DFT results

formula  symmetry  case  functional  result  observed
full-Heusler Ba2AuSb  -  start: r²SCAN  G0W0 from r2SCAN  smallest direct quasiparticle gap from G0W0 on top of r2SCAN 1.52 eV; energy difference between the lowest direct and fundamental quasiparticle gaps (G₀W₀, r²SCAN starting point) 0.35 eV  -
AcHfF7  P21/m  -  r²SCAN  calculated density 7.25 g/cm3; decomposition energy ΔEd (compound minus competing phases) -6 meV per atom; E_coh per atom 6.09 eV atom⁻¹  -
europium(II) orthosilicate  C2/m  -  r2SCAN+rVV10  average volume per atom 13.7 A^3/atom  Eu2SiO4 (Pnma): volume = 14.10 Å³/atom (diffraction)
Mg2Co4GeO8  I4/mmm  -  r2SCAN+U  calculated density 5.33 g/cm3; decomposition energy ΔEd (compound minus competing phases) 5 meV per atom  -